Computed values

Compound & Space group & Functional & Result & measured \\
\hline
HfSiC$_{2}$ & R3m & DFT-PBEsol & volumetric mass density 7.384 g/cm³; mean nearest-neighbour distance 1.964 Å; a 3.281 Å; length of lattice vector c 16.68 Å; average Hf-site bond length (4 nearest neighbors) 2.121 Å & - \\
WSSe & P-6m2 & PBE+D3(BJ) & volumetric mass density 8.793 g/cm³; mean nearest-neighbour distance 2.472 Å; a 3.213 Å; length of lattice vector c 12.46 Å; average W-site bond length (6 nearest neighbors) 2.472 Å & - \\
RuCo2PtSi8 & P2/m & DFT-PBEsol & volumetric mass density 6.374 g/cm³; mean nearest-neighbour distance 2.307 Å; a 6.612 Å; b-axis length 3.809 Å; length of lattice vector c 6.965 Å; β (conventional cell) 108.4 deg & - \\
FeMn$_{3}$Zn$_{4}$ & P4/mmm & DFT-PBEsol & volumetric mass density 8.012 g/cm³; mean nearest-neighbour distance 2.583 Å; a 5.282 Å; length of lattice vector c 3.582 Å; average Fe-site bond length (8 nearest neighbors) 2.579 Å & - \\
EuCd$_{2}$As$_{2}$ & P-3m1 & DFT-PBEsol & volumetric mass density 7.287 g/cm³; mean nearest-neighbour distance 2.775 Å; a 4.425 Å; length of lattice vector c 7.078 Å; average Eu-site bond length (6 nearest neighbors) 3.059 Å & a = 4.442, c = 7.333 Å (trigonal CaAl2Si2-type, single crystal, 300 K, single-crystal X-ray diffraction) \\
SnTa$_{2}$CGe$_{2}$ & I-4m2 & DFT-PBEsol & volumetric mass density 8.291 g/cm³; mean nearest-neighbour distance 2.342 Å; a 3.835 Å; length of lattice vector c 17.38 Å; average Ta-site bond length (2 nearest neighbors) 2.046 Å & - \\
Hf$_{3}$Si$_{3}$N$_{8}$ & Imm2 & DFT-PBE & volumetric mass density 7.392 g/cm³; mean nearest-neighbour distance 1.810 Å; a 6.308 Å; b-axis length 6.979 Å; length of lattice vector c 7.467 Å; mean first-shell distance ⟨R⟩ for the Hf site 2.199 Å & - \\
Ru$_{2}$Ni$_{2}$Cu$_{3}$Al$_{7}$ & P4mm & DFT-PBE & volumetric mass density 6.322 g/cm³; mean nearest-neighbour distance 2.553 Å; a 3.008 Å; length of lattice vector c 20.29 Å; mean first-shell distance ⟨R⟩ for the Ni site 2.664 Å & - \\
GeZrCSn & Pmm2 & DFT-PBEsol & volumetric mass density 5.963 g/cm³; mean nearest-neighbour distance 2.284 Å; a 3.388 Å; b-axis length 3.591 Å; length of lattice vector c 6.743 Å; average Zr-site bond length (2 nearest neighbors) 2.141 Å & - \\
K$_{5}$RbS$_{6}$ & Amm2 & DFT-PBE & volumetric mass density 2.034 g/cm³; mean nearest-neighbour distance 2.685 Å; a 5.991 Å; b-axis length 14.98 Å; length of lattice vector c 8.609 Å; average Rb-site bond length (2 nearest neighbors) 3.339 Å & - \\
Mg$_{6}$SSe$_{4}$Te & P3m1 & DFT-PBE & volumetric mass density 3.138 g/cm³; mean nearest-neighbour distance 2.584 Å; a 4.280 Å; length of lattice vector c 20.73 Å; average Mg-site bond length (4 nearest neighbors) 2.614 Å & - \\
TaReS$_{2}$Se$_{2}$ & P3m1 & rev-vdW-DF2 & volumetric mass density 8.270 g/cm³; mean nearest-neighbour distance 2.478 Å; a 3.349 Å; length of lattice vector c 12.18 Å; average Ta-site bond length (6 nearest neighbors) 2.531 Å & - \\
Mg$_{2}$BiTe$_{2}$ & P6$_{3}$/mmc & PBE+D3(BJ) & volumetric mass density 6.023 g/cm³; mean nearest-neighbour distance 2.870 Å; a 4.444 Å; length of lattice vector c 16.53 Å; average Bi-site bond length (6 nearest neighbors) 3.089 Å & - \\
ordered SnSe$_{0.4}$Te$_{0.6}$ & R-3m & DFT-r2SCAN & volumetric mass density 6.239 g/cm³; mean nearest-neighbour distance 3.100 Å; a 4.409 Å; length of lattice vector c 53.81 Å; average Sn-site bond length (6 nearest neighbors) 3.115 Å & - \\
MnSTe & P-6m2 & rev-vdW-DF2 & volumetric mass density 6.141 g/cm³; mean nearest-neighbour distance 2.456 Å; a 3.314 Å; length of lattice vector c 12.20 Å; average Mn-site bond length (6 nearest neighbors) 2.456 Å & - \\
L12 Fe$_{3}$Au & - & DFT-PBEsol & volumetric mass density 11.92 g/cm³; mean nearest-neighbour distance 2.618 Å; a 3.703 Å; average Au-site bond length (12 nearest neighbors) 2.618 Å & - \\